Simulation summary

| formula | space group | system | method | result | experiment |
|---|---|---|---|---|---|
| Sr20Au7AlO32 | I-42m | - | r²SCANh | theoretical band gap with SOC 2.75 eV; mass density 6.84 g/cm³; decomposition energy (negative if stable) 31 meV per atom | - |
| K16LuBi7Cl40 | Cm | - | HSEsol | theoretical band gap with SOC 3.63 eV; mass density 3.56 g/cm³; decomposition energy (negative if stable) 0 meV per atom | - |
| ordered Mg₀.₅Hg₀.₂₅Zn₀.₂₅Se₀.₀₆₂₅S₀.₉₃₇₅ | Cm, no. 8 | - | r²SCANh | theoretical band gap with SOC 2.68 eV; mass density 4.16 g/cm³; decomposition energy (negative if stable) 37 meV per atom | - |
| ordered Mg₀.₀₆₂₅Cd₀.₆₈₇₅Zn₀.₂₅Se | I4̄2m, no. 121 | - | hybrid DFT (HSE06) | theoretical band gap with SOC 1.68 eV | - |
| Y₁₈Cu₆ZrSi₅S₄₂ | R3, no. 146 | - | r²SCANh | theoretical band gap with SOC 2.75 eV; mass density 4.04 g/cm³; decomposition energy (negative if stable) 16 meV per atom | - |
| ordered RbNa₂SbTe₀.₁₂₅Se₃.₈₇₅ | Cm, no. 8 | - | HSEsol | theoretical band gap with SOC 2.32 eV; mass density 3.79 g/cm³; decomposition energy (negative if stable) 8 meV per atom | - |
| ordered LiTa₀.₇₅Nb₀.₂₅O₃ | R3, no. 146 | - | hybrid DFT (HSE06) | theoretical band gap with SOC 5.13 eV | LiTa0.75Nb0.25O3 (alloy, R3c): band gap = 4.18 eV (diffuse reflectance) |
| ordered Tl₆Mg₀.₇₅Cd₀.₂₅Cl₈ | Pm3̄m, no. 221 | - | HSEsol | theoretical band gap with SOC 2.99 eV; mass density 5.23 g/cm³; decomposition energy (negative if stable) 13 meV per atom | - |
| Sb₃AsS₆ | Pmc2₁, no. 26 | temperature: 300, carriers: electrons, doping: 19 | r²SCAN's bands with HSE06's correction to the gap (with spin-orbit coupling) | theoretical band gap with SOC 1.43 eV | - |
| SrMg₇Al₁₆Ge₈N₃₂ | I4̄2m, no. 121 | - | r²SCANh | theoretical band gap with SOC 4.25 eV; mass density 4.00 g/cm³; decomposition energy (negative if stable) 80 meV per atom | - |
| BiZn₂₄Ga₂₃O₂₄N₂₄ | Cm, no. 8 | - | hybrid DFT (HSE06) | theoretical band gap with SOC 2.10 eV | - |
| Lu₁₂NbSb₃O₂₈ | C2/m, no. 12 | - | r²SCANh | theoretical band gap with SOC 4.11 eV; mass density 9.04 g/cm³; decomposition energy (negative if stable) 9 meV per atom | - |
| Mg₁₆Zn₁₆SeS₃₁ | Imm2, no. 44 | - | r²SCANh | theoretical band gap with SOC 3.79 eV; mass density 3.07 g/cm³; decomposition energy (negative if stable) 32 meV per atom | - |
| Sr₁₆Sc₃₁SbO₆₄ | Cm, no. 8 | - | hybrid DFT (HSE06) | theoretical band gap with SOC 2.85 eV | - |
| Cd₂₄Be₅SnSe₃₀ | C2, no. 5 | - | HSEsol | theoretical band gap with SOC 0.97 eV; mass density 5.62 g/cm³; decomposition energy (negative if stable) 41 meV per atom | - |
| ordered Ba₀.₁₂₅Ca₀.₈₇₅Ge₂O₅ | C2, no. 5 | - | hybrid DFT (HSE06) | theoretical band gap with SOC 4.49 eV; mass density 4.96 g/cm³; decomposition energy (negative if stable) 24 meV per atom | - |